Calculated properties

Crystal  Space group  System  Method  Remark  Result  experiment
ordered PbGeP0.5As1.5  C2  on the lattice of Cd2Ge2PAs3  HSE06 hybrid DFT  -  theoretical energy band gap 0.00 eV  -
K2Tl3InBr6  C2  +1% biaxial strain in the (001) plane  DFT (PBEsol)  -  volume 35.3 A^3/atom  -
TaCo2Ga  Fm-3m  -3.6% biaxial strain in the (001) plane, other dimensions held  r2SCAN meta-GGA  -  magnetization M 0.50 μB per atom  -
CaIrAl3  I4mm  -  PET-OMat-S (machine-learned potential)  -  E_form -0.53 eV/atom  -
InOF (indium oxide fluoride)  P2_1/c  -  DFT (PBEsol)  -  theoretical energy band gap 0.97 eV  -
Mg4InNbO8  F-43m  -  r2SCAN meta-GGA  -  D_calc 4.509 g cm⁻³; average distance from each atom to its closest neighbor 1.963 Å; unit-cell parameter a 8.608 Å; average nearest-neighbor distance at the 4-coordinate In site 2.032 Å  -
WSSe  R3m  +0.5% biaxial strain in the (0001) plane  rev-vdW-DF2  -  min. optical phonon freq. at Γ (imag. as negative) 198.9 cm⁻¹  -
CuAu-ordered Ga0.5Al0.5N  P-4m2  at 4 GPa  HSE06@PBE  -  theoretical minimum direct band gap 4.357 eV  -
MgYZn4  Immm  -  MACE-MPA-0 (machine-learned potential)  -  min. optical phonon freq. at Γ (imag. as negative) -52.21 cm⁻¹  -
Ba2Sc2AsP  Imma  -  MACE-MPA-0 (machine-learned potential)  -  E_form -0.96 eV/atom  -
SrLu2S4  Fd-3m  -  r2SCAN+D4  -  average high-frequency dielectric constant 4.641; n_∞ (orientational average) 2.154; birefringence n_∥ − n_⊥ relative to the optic axis 0.000  -
CdIr2Sn2  P-3m1  +2% biaxial strain in the (0001) plane  r2SCAN meta-GGA  -  min. optical phonon freq. at Γ (imag. as negative) 66.40 cm⁻¹  -
BaCaCu2Zn2  P-3m1  on the lattice of BaCaAg2Zn2  r2SCAN meta-GGA  -  average distance from each atom to its closest neighbor 2.925 Å; average nearest-neighbor distance at the 3-coordinate Cu site 2.691 Å  -
B3 zinc monoxide  -  -2.4% uniaxial strain along [110]  r2SCAN meta-GGA  -  theoretical minimum direct band gap 1.089 eV  unstrained ZnO (zinc blende, F-43m): band gap = 3.27 eV
Ta2Nb4MoW5  Cm  -  HSE06 hybrid DFT  -  D(E) averaged from about 0.4 eV below to about 0.4 eV above E_F 0.639 states/eV per atom; ΔH_mix relative to TaNb2Mo3 (P2/m) and TaNb2W3 (P2/m) -0.483 meV atom⁻¹  -
SrCa3Ag6Ga2  R3m  -  N12  -  E_form -0.25 eV/atom  -
SbBr3  P-1  -  HSE06+D3(BJ)  -  theoretical energy band gap 3.47 eV  -
Ca8N4Se  F-43m  -  r2SCAN meta-GGA  -  CBM effective mass 1.24 m0  -
MgO (magnesium monoxide)  Fm-3m  -  optPBE-vdW  -  volume 9.6 A^3/atom  volume = 9.34 Å³/atom (diffraction)
CsAgBr2  R-3m  -  DFT (PBEsol)  -  CBM effective mass 0.28 m0  -
ZnGaAsS  R3m  +2.25% biaxial strain in the (0001) plane, other dimensions held  WC  -  theoretical energy band gap 0.68 eV  -
CaZnGa2  R-3m  -  PET-OMAD-S (machine-learned potential)  -  compression modulus 49 GPa  -
NaBiHf2O6  R3  -  HSE06 hybrid DFT  without LO-TO splitting  maximum zone-center phonon frequency (no LO-TO splitting) 805 cm⁻¹  -
YHOSe  P21/m  -  r2SCAN meta-GGA  -  min. optical phonon freq. at Γ (imag. as negative) 96.14 cm⁻¹; average high-frequency dielectric constant 4.994; n_∞ (orientational average) 2.235  -